At the DFT (PBE) level, NaLiTa2O6 (Cmmm) shows a volume of 11.9 Å³ per atom.

According to PBE+D3(BJ), NbSSe (P3m1) (+0.8% biaxial strain in the (0001) plane) has a volume of 19.5 Å³ per atom.

At the DFT (PBE) level, 10H-zinc sulfide (+2% biaxial strain in the (10-10) plane) shows a volume of 20.7 Å³ per atom. Experimentally, unstrained ZnS (10-layer polytype, P63mc) has a volume of 19.76 Å³/atom (diffraction).

According to DFT (PBEsol), Mn3Al (I4/mmm) has a volume of 12.0 Å³ per atom.

According to AM05, Ga3PAs2 (P3m1) has a volume of 22.3 Å³ per atom.

At the DFT (PBE) level, VSi (Amm2) (-1% uniaxial strain along [001]) shows a volume of 13.2 Å³ per atom.

At the DFT (PBEsol) level, Mg3Cd (Pm-3m) (+2.4% uniaxial strain along [001]) shows a volume of 21.5 Å³ per atom.

At the rev-vdW-DF2 level, Si2SeCTe5 (P3m1) shows a volume of 24.6 Å³ per atom.